Q: What does r2SCAN+rVV10 give for FeCoPdNi intermetallic (Pmmm, #47)?
A: The total magnetic moment per atom is 1.46 μB per atom.
In experiments on FeCoPdNi (alloy, Fm-3m), the saturation moment per atom is 1.453 μB (50 K, isothermal magnetization).

Q: What does DFT (PBEsol) give for copper rhodium nitride (Cu3RhN) (Pm-3m, #221)?
A: The total magnetic moment per atom is 0.00 μB per atom.

Q: What does DFT (PBE) give for gadolinium lanthanum yttrium oxide (Gd2LaYO6) (P3m1, #156) (1/1 superlattice)?
A: The total magnetic moment per atom is 1.40 μB per atom.

Task: estimate the DFT (PBEsol) result for palladium cobalt silicide (PdCoSi2) (Pmmn, #59).
Answer: total magnetic moment per atom 0.09 μB per atom

Task: estimate the optB86b-vdW result for vanadium(IV) selenide (P-3m1, #164) (remark: not the ground state).
Answer: total magnetic moment per atom 0.10 μB per atom

Task: estimate the DFT (PBE) result for Co4NiPtCu2 intermetallic (P2/m, #10) (2/2 superlattice).
Answer: total magnetic moment per atom 0.94 μB per atom

Q: What does DFT (PBE) give for MnNiSTe (P3m1, #156) (remark: doubtful)?
A: The total magnetic moment per atom is 0.77 μB per atom.

Q: What does DFT (PBEsol) give for manganese monoarsenide (Pnma, #62)?
A: The total magnetic moment per atom is 0.80 μB per atom.
As measured, MnAs (phase not stated) has a saturation moment per atom of 1.7 μB (saturation moment at 0 K).

Q: What does DFT (r2SCAN) give for TiVO4 (Pnc2)?
A: The total magnetic moment per atom is 0.17 μB per atom.

Task: estimate the DFT (r2SCAN) result for lead zirconium ruthenium oxide (Pb2ZrRuO6) (R3m, #160).
Answer: total magnetic moment per atom 0.20 μB per atom

Task: estimate the DFT (PBEsol) result for gadolinium lanthanum oxide (GdLaO3) (P3m1, #156).
Answer: total magnetic moment per atom 1.40 μB per atom

Q: What does BLYP give for MnCoPtNi (Pmmm)?
A: The total magnetic moment per atom is 1.53 μB per atom.

Q: What does DFT (LDA) give for a sheet of NiBr2 (two layers, turned 180°, Br over Br)?
A: The total magnetic moment per atom is 0.67 μB per atom.

Q: What does SCAN give for CoCuAl intermetallic (P3m1, #156)?
A: The total magnetic moment per atom is 0.52 μB per atom.

Q: What does DFT (r2SCAN) give for Fe2Pt3PdNi2 (Pmm2)?
A: The total magnetic moment per atom is 1.26 μB per atom.

Task: estimate the DFT (PBEsol) result for CrNF (Cmmm, #65).
Answer: total magnetic moment per atom 0.67 μB per atom

Task: estimate the DFT (PBE) result for a sheet of MnBi2Te4.
Answer: total magnetic moment per atom 0.71 μB per atom

Q: What does DFT (LDA) give for a sheet of VSSe (two layers, parallel, Se over Se)?
A: The total magnetic moment per atom is 0.11 μB per atom.

Task: estimate the DFT (r2SCAN) result for MnFeCoNi2 intermetallic (Pm, #6) (1/1 superlattice).
Answer: total magnetic moment per atom 1.93 μB per atom

Q: What does rev-vdW-DF2 give for TiReS2Se2 (P3m1, #156)?
A: The total magnetic moment per atom is 0.04 μB per atom.

Task: estimate the WC result for gadolinium carbide (GdC) (Fm-3m, #225).
Answer: total magnetic moment per atom 3.42 μB per atom

Q: What does MS2 give for a sheet of NiClBr (two layers, turned 180°, Cl over Ni)?
A: The total magnetic moment per atom is 0.67 μB per atom.

Q: What does DFT (PBEsol) give for FeRuCo2Ni2 intermetallic (Pm, #6) (1/1 superlattice)?
A: The total magnetic moment per atom is 1.12 μB per atom.

Q: What does DFT (r2SCAN) give for CoNiAg2Cu4 (P4/mmm) (1 + 1 superlattice) (remark: not the ground state)?
A: The total magnetic moment per atom is 0.25 μB per atom.

Q: What does PBE+D3(BJ) give for a 2D sheet of Cr2S2Se (two monolayers in the same orientation, sulfur above chromium)?
A: The total magnetic moment per atom is 0.89 μB per atom.

Q: What does WC give for CoNiCu intermetallic (P3m1, #156)?
A: The total magnetic moment per atom is 0.74 μB per atom.

Q: What does RPBE give for Mn2RhCo intermetallic (Fm-3m, #225)?
A: The total magnetic moment per atom is 2.02 μB per atom.

Q: What does LAK give for Ni2MnIn (Fm-3m)?
A: The total magnetic moment per atom is 1.27 μB per atom.
When it is measured, the saturation moment per atom is 1.1 μB.

Task: estimate the DFT (r2SCAN) result for MnFeC2O6 (R32, #155) (2/2 superlattice) (remark: not the ground state).
Answer: total magnetic moment per atom 0.90 μB per atom

Task: estimate the DFT (r2SCAN) result for antiperovskite Mn3GaC.
Answer: total magnetic moment per atom 1.29 μB per atom
As measured, it has a saturation moment per atom of 0.852 μB (cubic perovskite, ferromagnetic cubic phase).

Q: What does DFT (r2SCAN) give for MnCoRu2O6 (R3) (1 + 1 superlattice) (remark: not the ground state)?
A: The total magnetic moment per atom is 0.80 μB per atom.

Q: What does PBE+D3(BJ) give for WVSeSTe2 (P3m1) (2 + 2 superlattice)?
A: The total magnetic moment per atom is 0.13 μB per atom.